First-principles data

At the HSE06 with spin-orbit coupling level, Al(SeH)Se (Pma2, orthorhombic) shows a HSE06 spin-splitting energy ΔE at the CBM of 0.000 meV, an E<sub>g</sub> (HSE06+SOC) of 3.77 eV, a HSE06 share of the spin texture along one axis near the VBM of 100 %, a HSE06 spin splitting at the valence band maximum of 31 meV, a HSE06 conduction-band-edge Rashba constant of 0.02 eV Å and a Rashba parameter at the valence band maximum (HSE06) of 0.36 eV Å.
According to HSE06 with spin-orbit coupling, Li<sub>7</sub>NTe<sub>2</sub> (Fd-3m, cubic) has a HSE06 spin-splitting energy ΔE at the CBM of 0.000 meV, an E<sub>g</sub> (HSE06+SOC) of 0.79 eV, a HSE06 spin splitting at the valence band maximum of 0.000 meV, a HSE06 conduction-band-edge Rashba constant of 0.00 eV Å, a Rashba parameter at the valence band maximum (HSE06) of 0.00 eV Å and a direct–fundamental bandgap difference ΔE<sub>g</sub> in HSE06 with SOC of 0.00 eV.
According to HSE06 with spin-orbit coupling, Tl2HgSnTe4 (No. 121) has a HSE06 spin-splitting energy ΔE at the CBM of 3 meV, an E<sub>g</sub> (HSE06+SOC) of 0.40 eV, a HSE06 share of the spin texture along one axis near the VBM of 50 %, a HSE06 spin splitting at the valence band maximum of 0.000 meV, a Rashba parameter at the valence band maximum (HSE06) of 0.07 eV Å and a direct–fundamental bandgap difference ΔE<sub>g</sub> in HSE06 with SOC of 0.39 eV.
At the HSE06 with spin-orbit coupling level, alpha-trilithium nitride shows a HSE06 spin-splitting energy ΔE at the CBM of 0.000 meV, an E<sub>g</sub> (HSE06+SOC) of 2.04 eV, a HSE06 spin splitting at the valence band maximum of 0.000 meV, a HSE06 conduction-band-edge Rashba constant of 0.00 eV Å, a Rashba parameter at the valence band maximum (HSE06) of 0.00 eV Å and a direct–fundamental bandgap difference ΔE<sub>g</sub> in HSE06 with SOC of 0.23 eV. Experimentally, Li3N (P6/mmm) has a band gap of 2.18 eV (hexagonal alpha-Li3N, single crystal, optical measurement).
At the HSE06 with spin-orbit coupling level, La2I3Cl3 (P-6) shows a HSE06 spin-splitting energy ΔE at the CBM of 0.000 meV, an E<sub>g</sub> (HSE06+SOC) of 3.48 eV, a HSE06 spin splitting at the valence band maximum of 0.000 meV, a linear-in-k spin-splitting parameter of the conduction band edge from HSE06 of 0.00 eV Å, a Rashba parameter at the valence band maximum (HSE06) of 0.03 eV Å and a direct–fundamental bandgap difference ΔE<sub>g</sub> in HSE06 with SOC of 0.00 eV.
At the HSE06 with spin-orbit coupling level, LiMoN<sub>2</sub>H (P3m1, trigonal) shows a HSE06 spin-splitting energy ΔE at the CBM of 11 meV, an E<sub>g</sub> (HSE06+SOC) of 0.35 eV, a HSE06 spin splitting at the valence band maximum of 0.000 meV, a Rashba parameter at the valence band maximum (HSE06) of 0.01 eV Å, a direct–fundamental bandgap difference ΔE<sub>g</sub> in HSE06 with SOC of 0.76 eV and a valley splitting Δ<sub>v</sub> of the valence band edge at the HSE06 level of 0.000 meV.
According to HSE06 with spin-orbit coupling, InAlP2Se8 (P222) has a HSE06 spin-splitting energy ΔE at the CBM of 2 meV, an E<sub>g</sub> (HSE06+SOC) of 2.41 eV, a HSE06 spin splitting at the valence band maximum of 1 meV, a HSE06 conduction-band-edge Rashba constant of 0.04 eV Å, a Rashba parameter at the valence band maximum (HSE06) of 0.04 eV Å and a direct–fundamental bandgap difference ΔE<sub>g</sub> in HSE06 with SOC of 0.01 eV.
At the HSE06 with spin-orbit coupling level, K<sub>4</sub>Zn<sub>4</sub>BiP<sub>3</sub> (Pmm2, orthorhombic) shows a HSE06 spin-splitting energy ΔE at the CBM of 0.000 meV, a HSE06 conduction-band-edge Rashba constant of 0.29 eV Å, a fraction of the CBM spin texture along a single axis (HSE06) of 99 % and an overall weight of one spin axis in the CB-edge spin texture with the HSE06 hybrid functional of 99 %.
According to HSE06 with spin-orbit coupling, Pb2CdTeO6 (R-3) has a HSE06 spin-splitting energy ΔE at the CBM of 0.000 meV, an E<sub>g</sub> (HSE06+SOC) of 3.39 eV, a HSE06 spin splitting at the valence band maximum of 0.000 meV, a HSE06 conduction-band-edge Rashba constant of 0.00 eV Å, a Rashba parameter at the valence band maximum (HSE06) of 0.00 eV Å and a direct–fundamental bandgap difference ΔE<sub>g</sub> in HSE06 with SOC of 0.79 eV.
According to HSE06 with spin-orbit coupling, BaZnO2 (P3121) has a HSE06 spin-splitting energy ΔE at the CBM of 0.000 meV, an E<sub>g</sub> (HSE06+SOC) of 3.98 eV, a HSE06 spin splitting at the valence band maximum of 5 meV, a HSE06 conduction-band-edge Rashba constant of 0.00 eV Å, a direct–fundamental bandgap difference ΔE<sub>g</sub> in HSE06 with SOC of 0.01 eV and a valley splitting Δ<sub>v</sub> of the valence band edge at the HSE06 level of 0.000 meV.
At the HSE06 with spin-orbit coupling level, bismuth(V) fluoride (BiF<sub>5</sub>) (I4/m, tetragonal) shows a HSE06 spin-splitting energy ΔE at the CBM of 0.000 meV, an E<sub>g</sub> (HSE06+SOC) of 3.92 eV, a HSE06 spin splitting at the valence band maximum of 0.000 meV, a HSE06 conduction-band-edge Rashba constant of 0.00 eV Å, a Rashba parameter at the valence band maximum (HSE06) of 0.00 eV Å and a direct–fundamental bandgap difference ΔE<sub>g</sub> in HSE06 with SOC of 0.26 eV.
At the HSE06 with spin-orbit coupling level, PbLa<sub>3</sub>BiO<sub>4</sub>(SO<sub>4</sub>)S<sub>2</sub> (Cc, monoclinic) shows a HSE06 spin-splitting energy ΔE at the CBM of 489 meV, a HSE06 conduction-band-edge Rashba constant of 4.04 eV Å, a HSE06 Rashba fraction of the CBM spin texture of 49 %, a fraction of the CBM spin texture along a single axis (HSE06) of 93 %, an overall weight of one spin axis in the CB-edge spin texture with the HSE06 hybrid functional of 91 % and a valley splitting Δ<sub>v</sub> of the valence band edge at the HSE06 level of 0.000 meV.
According to HSE06 with spin-orbit coupling, Rb<sub>2</sub>W<sub>3</sub>O<sub>9</sub>(TeO<sub>3</sub>) (P31c, trigonal) has a HSE06 spin-splitting energy ΔE at the CBM of 0.000 meV and a HSE06 conduction-band-edge Rashba constant of 0.19 eV Å.
According to HSE06 with spin-orbit coupling, wurtz-stannite AgCd<sub>2</sub>GaSe<sub>4</sub> (Pmn2<sub>1</sub>, orthorhombic) has a HSE06 spin-splitting energy ΔE at the CBM of 0.000 meV, a HSE06 conduction-band-edge Rashba constant of 0.05 eV Å, a fraction of the CBM spin texture along a single axis (HSE06) of 69 %, an overall weight of one spin axis in the CB-edge spin texture with the HSE06 hybrid functional of 69 %, a valley splitting Δ<sub>v</sub> of the valence band edge at the HSE06 level of 0.000 meV and a direct–fundamental bandgap difference ΔE<sub>g</sub> in HSE06 with SOC of 0.00 eV.
At the HSE06 with spin-orbit coupling level, Ba<sub>5</sub>Sb<sub>2</sub>Te<sub>4</sub>F<sub>8</sub> (Fmm2, orthorhombic) shows a HSE06 spin-splitting energy ΔE at the CBM of 160 meV.
At the HSE06 with spin-orbit coupling level, cadmium diphosphide (CdP<sub>2</sub>) (Pna2<sub>1</sub>, orthorhombic) shows a HSE06 spin-splitting energy ΔE at the CBM of 12 meV, an E<sub>g</sub> (HSE06+SOC) of 2.11 eV, a HSE06 spin splitting at the valence band maximum of 0.000 meV, a direct–fundamental bandgap difference ΔE<sub>g</sub> in HSE06 with SOC of 0.46 eV and a valley splitting Δ<sub>v</sub> of the valence band edge at the HSE06 level of 0.000 meV. Experiment gives CdP2 (P43212) a band gap of 2.06 eV (single crystal, 300 K).
At the HSE06 with spin-orbit coupling level, AgBiAs<sub>2</sub>S<sub>6</sub> (P312, trigonal) shows a HSE06 spin-splitting energy ΔE at the CBM of 482 meV, an E<sub>g</sub> (HSE06+SOC) of 1.96 eV, a HSE06 spin splitting at the valence band maximum of 12 meV, a direct–fundamental bandgap difference ΔE<sub>g</sub> in HSE06 with SOC of 0.18 eV and a valley splitting Δ<sub>v</sub> of the valence band edge at the HSE06 level of 12 meV.
According to HSE06 with spin-orbit coupling, Ga<sub>2</sub>(HPO<sub>3</sub>)<sub>3</sub>·4H<sub>2</sub>O (P2<sub>1</sub>, monoclinic) has a HSE06 spin-splitting energy ΔE at the CBM of 0.000 meV, an E<sub>g</sub> (HSE06+SOC) of 7.44 eV, a HSE06 spin splitting at the valence band maximum of 2 meV, a HSE06 conduction-band-edge Rashba constant of 0.00 eV Å, a direct–fundamental bandgap difference ΔE<sub>g</sub> in HSE06 with SOC of 0.00 eV and a valley splitting Δ<sub>v</sub> of the valence band edge at the HSE06 level of 0.000 meV.
According to HSE06 with spin-orbit coupling, Li<sub>2</sub>BaGeSe<sub>4</sub> (I-42m, tetragonal) has a HSE06 spin-splitting energy ΔE at the CBM of 0.000 meV, an E<sub>g</sub> (HSE06+SOC) of 2.29 eV, a HSE06 share of the spin texture along one axis near the VBM of 50 %, a HSE06 spin splitting at the valence band maximum of 3 meV, a HSE06 conduction-band-edge Rashba constant of 0.04 eV Å and a Rashba parameter at the valence band maximum (HSE06) of 0.13 eV Å. When it is measured, the band gap is 2.4 eV (tetragonal).
At the HSE06 with spin-orbit coupling level, Ca<sub>2</sub>BeAsP (Cmc2<sub>1</sub>, orthorhombic) shows a HSE06 spin-splitting energy ΔE at the CBM of 3 meV, an E<sub>g</sub> (HSE06+SOC) of 0.25 eV, a HSE06 share of the spin texture along one axis near the VBM of 99 %, a HSE06 spin splitting at the valence band maximum of 3 meV, a Rashba parameter at the valence band maximum (HSE06) of 0.28 eV Å and a direct–fundamental bandgap difference ΔE<sub>g</sub> in HSE06 with SOC of 1.15 eV.
At the HSE06 with spin-orbit coupling level, Ba3H4I2 (P3m1) shows a HSE06 spin-splitting energy ΔE at the CBM of 6 meV, an E<sub>g</sub> (HSE06+SOC) of 3.14 eV, a HSE06 spin splitting at the valence band maximum of 0.000 meV, a Rashba parameter at the valence band maximum (HSE06) of 0.00 eV Å, a direct–fundamental bandgap difference ΔE<sub>g</sub> in HSE06 with SOC of 0.04 eV and a valley splitting Δ<sub>v</sub> of the valence band edge at the HSE06 level of 0.000 meV.
At the HSE06 with spin-orbit coupling level, ScHBrCl (Cmc2<sub>1</sub>, orthorhombic) shows a HSE06 spin-splitting energy ΔE at the CBM of 7 meV, an E<sub>g</sub> (HSE06+SOC) of 3.80 eV, a HSE06 spin splitting at the valence band maximum of 0.000 meV, a Rashba parameter at the valence band maximum (HSE06) of 0.00 eV Å, a direct–fundamental bandgap difference ΔE<sub>g</sub> in HSE06 with SOC of 0.10 eV and a valley splitting Δ<sub>v</sub> of the valence band edge at the HSE06 level of 0.000 meV.
According to HSE06 with spin-orbit coupling, La<sub>2</sub>Bi<sub>3</sub>Te<sub>3</sub>I<sub>9</sub> (Cm, monoclinic) has a HSE06 spin-splitting energy ΔE at the CBM of 147 meV, a linear-in-k spin-splitting parameter of the conduction band edge from HSE06 of 1.90 eV Å, a HSE06 Rashba fraction of the CBM spin texture of 99 %, a fraction of the CBM spin texture along a single axis (HSE06) of 50 %, an overall weight of one spin axis in the CB-edge spin texture with the HSE06 hybrid functional of 50 % and a valley splitting Δ<sub>v</sub> of the valence band edge at the HSE06 level of 0.000 meV.